Simulation summary

Q: What does DFT-LDA give for hexagonal perovskite MgBa₃Sb₂O₉?
A: The atomic volume is 13.7 Å^3/atom.
Experimentally, it has a volume of 14.21 Å³/atom (diffraction).